First-principles data

With r2SCAN meta-GGA, we obtain for 2H-aluminum nitride (-1% biaxial strain in the (0001) plane) a conduction-band effective mass of 0.32 m0. Calculations on alpha-sodium metaaluminate with PBE0@PBE yield a calculated smallest valence-to-conduction band gap at the same k-point of 7.453 eV. Calculations on hexagonal diamond silicon (+1% biaxial strain in the (0001) plane) with DFT (PBEsol) yield a vt (polycrystal) of 5.124 km/s and a Debye temperature derived from elastic moduli of 618.2 K. Measurements on unstrained Si (Fd-3m) find a transverse speed of sound of 5.34 km/s. Measurements on unstrained Si (diamond, Fd-3m) find a Debye temperature of 625 K (mean value). With DFT (PBEsol), we obtain for Ge3Si (space group P-4m2) (+1.5% biaxial strain in the (001) plane) a c44 of 64.11 GPa, a strain energy per atom of 4.108 meV per atom, a mean in-plane normal stress in the tension-positive convention of 1.979 GPa, a Poisson's ratio (Voigt–Reuss–Hill average) of 0.198, a vL (polycrystal) of 5.493 km/s and a vt (polycrystal) of 3.372 km/s. With B3LYP, we obtain for zincblende zinc sulphide (space group F-43m, cubic) (at 9 GPa) a calculated smallest valence-to-conduction band gap at the same k-point of 4.090 eV. Experiment gives ZnS (sphalerite, F-43m) at ambient pressure a band gap of 3.6 eV. Calculations on MoRuN (space group P4/nmm) with r2SCAN meta-GGA yield an atomic volume of 11.4 Å³/atom. Calculations on erlichmanite (osmium disulfide) with DFT (PBEsol) (remark: doubtful) yield a density of states within about 0.4 eV of the Fermi energy of 0.060 states/eV per atom. Calculations on zirconium mononitride (space group Fm-3m, cubic) (on the lattice of TiN) with r2SCAN meta-GGA (remark: without LO-TO splitting) yield a top zone-centre optical mode of 727 cm-1. With DFT-LDA, we obtain for α-molybdenum diboride (at 20 GPa) an atomic volume of 8.0 Å³/atom. When MoB2 (P6/mmm) at ambient pressure is measured, the volume is 8.27 Å³/atom (diffraction). With DFT-LDA, we obtain for hawleyite (cadmium sulphide) (at 2 GPa) a directionally averaged hole effective mass (harmonic mean) of 0.251 m0. Experimentally, CdS (wurtzite, P63mc) at ambient pressure has a hole mass of 0.8 m_e. Calculations on spinel magnesium thioaluminate with DFT (PBE) yield a directionally averaged hole effective mass (harmonic mean) of 0.836 m0. Calculations on SrMoS4 (space group I41/a) with DFT (PBEsol) yield a directionally averaged hole effective mass (harmonic mean) of 1.135 m0, a shear modulus (VRH average) of 10.38 GPa, a VRH Young's modulus of 28.54 GPa, a c11 of 57.23 GPa and a c12 of 30.93 GPa.